Calculated properties

Crystal  Space group  Case  Functional  Remark  Result  experimental value
tetragonal PdSn6  No. 123  -  r2SCAN meta-GGA  doubtful  D(E) averaged from about 0.2 eV below to about 0.2 eV above E_F 0.397 states/eV per atom  -
trigonal SnV2S5Te  No. 156  (0001) biaxial strain, ε_∥ = +1.5%, ε_⊥ = 0  r2SCAN meta-GGA  -  D(E) averaged from about 0.2 eV below to about 0.2 eV above E_F 0.168 states/eV per atom; DOS spin polarization near E_F 80.14 %; maximum site-projected spin moment 1.307 Bohr magnetons  -
tetragonal Sc2FeGe4Sn2  No. 139  -  HSE06 hybrid DFT  -  D(E) averaged from about 0.2 eV below to about 0.2 eV above E_F 0.237 states/eV per atom  -
monoclinic Nb2Ni7  No. 12  under +4.5% shear between [100] and [010]  BEEF-vdW  -  D(E) averaged from about 0.2 eV below to about 0.2 eV above E_F 0.769 states/eV per atom  -
rhombohedral ordered Ge0.8Si0.2C  No. 160  8 GPa  r2SCAN+rVV10  -  D(E) averaged from about 0.2 eV below to about 0.2 eV above E_F 0.163 states/eV per atom  -
ZrTi2V6  C2/m  on the lattice of ZrTi2Nb6  HSE06 hybrid DFT  -  D(E) averaged from about 0.2 eV below to about 0.2 eV above E_F 0.798 states/eV per atom  -
tetragonal SrAgAl3Ga3  No. 99  (100) biaxial strain, ε_∥ = -1.5%, ε_⊥ = 0  r2SCAN meta-GGA  -  D(E) averaged from about 0.2 eV below to about 0.2 eV above E_F 0.223 states/eV per atom; total energy per atom referenced to zero strain 4.811 meV atom⁻¹; average in-plane normal stress (+ tensile, − compressive) -2.647 GPa  -
tetragonal barium iron tantalate (Ba2FeTaO6)  No. 123  -  r2SCAN meta-GGA  not the ground state  D(E) averaged from about 0.2 eV below to about 0.2 eV above E_F 0.154 states/eV per atom; DOS spin polarization near E_F -71.11 %  -
tetragonal ZrCdMg2  No. 123  -  BEEF-vdW  -  D(E) averaged from about 0.2 eV below to about 0.2 eV above E_F 0.885 states/eV per atom; average band velocity magnitude at E_F 3.469 10⁵ m/s; Hill shear modulus 27.80 GPa; modulus of elasticity (Hill average) 72.54 GPa; elastic stiffness coefficient c11 76.40 GPa; elastic stiffness coefficient c12 63.52 GPa  -
tetragonal Mo5RuGe2  No. 115  -  r2SCAN+D3(BJ)-ATM  -  D(E) averaged from about 0.2 eV below to about 0.2 eV above E_F 0.652 states/eV per atom  -
tetragonal TiCo5As  No. 123  -  optPBE-vdW  -  D(E) averaged from about 0.2 eV below to about 0.2 eV above E_F 1.337 states/eV per atom; DOS spin polarization near E_F -57.95 %; maximum site-projected spin moment 1.104 Bohr magnetons  -
L10 CoPt  No. 123  -  PBEsol+SOC  -  D(E) averaged from about 0.2 eV below to about 0.2 eV above E_F 1.158 states/eV per atom; maximum site-projected spin moment 1.792 Bohr magnetons; maximum absolute site-resolved orbital moment m_orb 0.088 Bohr magnetons  ordered moment = 1.7 μB (for Co, on a powder)
hexagonal Ru3Ge  No. 194  same cell size and shape as Fe3Ge  WC  -  D(E) averaged from about 0.2 eV below to about 0.2 eV above E_F 1.474 states/eV per atom  -
ordered HfSe0.75Te1.25  -  atomically thin sheet  GGA-PBEsol  -  D(E) averaged from about 0.2 eV below to about 0.2 eV above E_F 0.264 states/eV per atom  -
rhombohedral ordered Hg0.6Cd0.4Te  No. 166  -  r2SCAN meta-GGA  doubtful: the k-mesh, or the interpolation on it, may be too coarse  D(E) averaged from about 0.2 eV below to about 0.2 eV above E_F 0.482 states/eV per atom  -
tetragonal Ta2Ru4CoNi  No. 123  -  HSE06 hybrid DFT  -  D(E) averaged from about 0.2 eV below to about 0.2 eV above E_F 0.602 states/eV per atom  -